DFT results

orthorhombic La₂NiSn₃ [#25]
functional: HSE06
density of states within about 0.2 eV of the Fermi level: 0.343 states/eV per atom

monoclinic W₇Ir [#12]
functional: r²SCAN+SOC
density of states within about 0.2 eV of the Fermi level: 0.683 states/eV per atom

tetragonal RuSn₂ [#140], (100) biaxial strain, ε = -1.6%
functional: r2SCAN
volume: 19.2 Å³ per atom
experiment: unstrained RuSn2 (I4/mcm): volume 19.37 Å³/atom (diffraction)

tetragonal WPt₂Ni [#119]
functional: EAM (force field)
remark: doubtful: it relaxed to a cell whose proportions differ from the given one's by over 8%; without LO-TO splitting
highest zone-center phonon: 205 cm⁻¹